Calculated properties

Q: What does Stillinger-Weber (force field) give for Hg8S5Se3 (space group P3m1)?
A: The frequency of the lowest Γ-point optical mode (negative values denote imaginary frequencies) is 18.67 1/cm.

Task: estimate the DFT-PBEsol result for K$_2$NiO$_2$ (space group I4/mmm, No. 139).
Answer: volume 19.4 A^3/atom
Experiment gives it a volume of 20.06 Å³/atom (diffraction).

Task: estimate the DFT-r2SCAN result for HfSi$_5$C$_6$ (space group P3m1, No. 156).
Answer: m$_e$* 0.93 m0

Task: estimate the DFT-HSE06 result for ScTaO$_4$ (space group P$\bar{4}$m2, No. 115) (lattice parameters set to YTaO$_4$ values).
Answer: calculated minimum direct band gap 4.080 eV

Q: What does PET-OMat-S (machine-learned potential) give for CaZnSeTe (space group R3m)?
A: The formation energy from the elements is -1.07 eV atom⁻¹.

Q: What does PBE+D3(BJ) give for WSeTe (space group P3m1, No. 156)?
A: The volume is 21.9 A^3/atom.

Task: estimate the optB88-vdW result for ZrNbGe$_2$Si$_2$ (space group C2, No. 5).
Answer: volume 17.0 A^3/atom

Task: estimate the mBJ result for Sb$_2$SiO$_5$ (space group Cmc2$_1$, No. 36).
Answer: calculated minimum direct band gap 3.620 eV

Task: estimate the DFT-PBE result for GaAl$_4$PAs$_4$ (space group R3m, No. 160) ((0001) biaxial strain, ε = -1%).
Answer: E(ε) − E(0) 2.304 meV/atom and average of the two in-plane principal stresses (tension taken as positive) -1.632 GPa

Q: What does RPBE give for InAl$_2$As$_3$ (space group P3m1, No. 156)?
A: The bulk modulus B is 56 GPa.

Task: estimate the DFT-HSE06 result for ScBN$_2$ (space group P3m1, No. 156).
Answer: calculated minimum direct band gap 3.183 eV

Q: What does PET-OMat-S (machine-learned potential) give for Co$_2$Ni$_6$Si$_3$Ge (space group P3m1, No. 156)?
A: The Voigt–Reuss–Hill shear modulus is 55.30 GPa, the polycrystalline Young's modulus (Hill) is 152.0 GPa, the elastic stiffness constant C$_{11}$ is 316.8 GPa, the elastic stiffness constant C$_{12}$ is 220.5 GPa, the elastic stiffness constant C$_{13}$ is 112.2 GPa and the elastic stiffness constant C$_{33}$ is 310.8 GPa.